Compound & Symmetry & System & Method & Remark & net magnetic moment μ [μ_B/atom] & experiment \\
\hline
PtVSi & P63/mmc & +1.5% biaxial strain in the (0001) plane & LDA & - & 0.06 & - \\
tetragonal MnFePt2 & I-4m2 & - & LDA (VWN) & - & 0.12 & - \\
trigonal VSe2 & P-3m1 & - & PBE+D3(BJ) & - & 0.18 & - \\
monoclinic Sr4VFe8O17 & C2 & - & PBE+U & - & 0.57 & - \\
cubic Ba2CoMoO6 & Fm-3m & (001) plane strained biaxially by +2% & PBEsol & - & 0.30 & - \\
CsCl-type FeAl & - & - & WC & - & 0.35 & - \\
rhombohedral Ba3RhCrO6 & R-3c & - & r²SCAN & - & 0.00 & - \\
BaCoSnTe4 & I-4 & - & PBE & - & 0.43 & - \\
B1 CeSb & - & (001) plane strained biaxially by +2% & PBE & - & 0.41 & unstrained CeSb (field-aligned paramagnetic phase above the 1/3 plateau, Fm-3m): saturation moment per atom 1 μB (single crystal, SQUID magnetometry) \\
tetragonal Ti2CoCu & P4/mmm & (100) plane strained biaxially by -1% & PBE & - & 0.11 & - \\
hexagonal MnNBr & P-6m2 & - & HSE06 & not the ground state & 1.33 & - \\
tetragonal Fe2Co3Pt3 & P-4m2 & +2.4% [001] uniaxial strain, lateral dimensions fixed & PBE & - & 1.52 & - \\
fcc Fe & Fm-3m & - & PBE & not the ground state & 1.01 & Fe (fcc, Fm-3m): saturation moment per atom 2.5 μB (film, metastable fcc, epitaxial, high-spin, lattice constant 3.65 A) \\
monoclinic VAsO5 & P2_1/c & - & r²SCAN & - & 0.00 & - \\
triclinic LiMnO2 & P-1 & (001) plane strained biaxially by -4.5% & PBE & - & 0.00 & - \\
cubic TiCoMoAl & F-43m & at the lattice parameters of TiWMoAl & PBEsol & - & 0.74 & - \\